Simulation summary

- BaCo2O4 in Ama2: r2SCAN+U highest magnetic moment on any atom 2.71 μB, magnetization 0.00 T, E(lowest non-FM order) − E(FM) -278.8 meV per magnetic atom
- K2Ni3F12 in P-4m2, #115: r2SCAN+U (remark: the magnetic order is undecided) highest magnetic moment on any atom 1.56 μB, magnetization 0.14 T, magnitude of the spin polarization at the Fermi level 80 %, E(lowest non-FM order) − E(FM) 0.0 meV per magnetic atom
- Fe2Rh3O8 in C2/m, #12: r2SCAN+U highest magnetic moment on any atom 3.65 μB, magnetization 0.00 T, E(lowest non-FM order) − E(FM) -108 meV per magnetic atom
- NaNi2O4 in P21/m, #11: r2SCAN+U (remark: the magnetic order is undecided) highest magnetic moment on any atom 0.94 μB, magnetization 0.15 T, E(lowest non-FM order) − E(FM) 0.0 meV per magnetic atom
- CrVTeBr3 in Pmc21, #26: r2SCAN+U+rVV10 highest magnetic moment on any atom 3.29 μB, magnetization 0.45 T, E(lowest non-FM order) − E(FM) 2 meV per magnetic atom
- LiCo2TeO6 in R3: r2SCAN+U (remark: the magnetic order is undecided) highest magnetic moment on any atom 2.59 μB, magnetization 0.35 T, E(lowest non-FM order) − E(FM) 0.0 meV per magnetic atom
- NaFe5O8 in P4332, #212: r2SCAN+U (remark: the magnetic order is undecided) highest magnetic moment on any atom 3.92 μB, magnetization 0.39 T, E(lowest non-FM order) − E(FM) -263 meV per magnetic atom
- KMnHO in Pca21, #29: r2SCAN+rVV10 highest magnetic moment on any atom 3.45 μB, magnetization 0.00 T, E(lowest non-FM order) − E(FM) -205 meV per magnetic atom
- EuMoO4Cl in P-1, #2: r2SCAN (remark: the magnetic order is undecided) highest magnetic moment on any atom 6.00 μB, magnetization 0.55 T, E(lowest non-FM order) − E(FM) 0.0 meV per magnetic atom
- triiron silicide (Fe3Si) in Pm-3m, #221: PBE highest magnetic moment on any atom 2.13 μB, magnetization 1.59 T, magnitude of the spin polarization at the Fermi level 71 %, E(lowest non-FM order) − E(FM) 32 meV per magnetic atom; vs experiment: Fe3Si (DO3, Fm-3m): ordered moment = 2.2 μB (for Fe, Fe [B] site, 8 Fe neighbours); Fe3Si (Fm-3m): saturation magnetisation = 1.24 T
- perovskite lanthanum vanadium trioxide in Pnma, #62: r2SCAN+U highest magnetic moment on any atom 1.47 μB, magnetization 0.00 T, E(lowest non-FM order) − E(FM) -25 meV per magnetic atom; vs experiment: ordered moment = 1.3 μB (distorted perovskite, for V, neutron scattering)
- NaNi2Se4 in C2/m, #12: r2SCAN+rVV10 (remark: the magnetic order is undecided) highest magnetic moment on any atom 0.46 μB, magnetization 0.08 T, magnitude of the spin polarization at the Fermi level 94 %, E(lowest non-FM order) − E(FM) 3 meV per magnetic atom
- NaCuCl3 in Pnma, #62: r2SCAN highest magnetic moment on any atom 0.50 μB, magnetization 0.00 T, E(lowest non-FM order) − E(FM) -78 meV per magnetic atom
- Cu2PtCl6 in C2/m: r2SCAN+rVV10 highest magnetic moment on any atom 0.57 μB, magnetization 0.00 T, E(lowest non-FM order) − E(FM) -9 meV per magnetic atom
- Na2MnFeH6 in R3m: PBE highest magnetic moment on any atom 3.28 μB, magnetization 0.59 T, E(lowest non-FM order) − E(FM) 14 meV per magnetic atom
- lanthanum titanium trioxide (LaTiO3) in R-3c, #167: PBE highest magnetic moment on any atom 0.10 μB, magnetization 0.03 T, magnitude of the spin polarization at the Fermi level 9 %, E(lowest non-FM order) − E(FM) 1 meV per magnetic atom; vs experiment: LaTiO3 (orthorhombically distorted perovskite, Pnma): ordered moment = 0.46 μB (for Ti, neutron scattering); LaTiO3 (phase not stated): saturation moment per atom = 0.0014 μB (polycrystal, 4.2 K, weak ferromagnet, approximate value)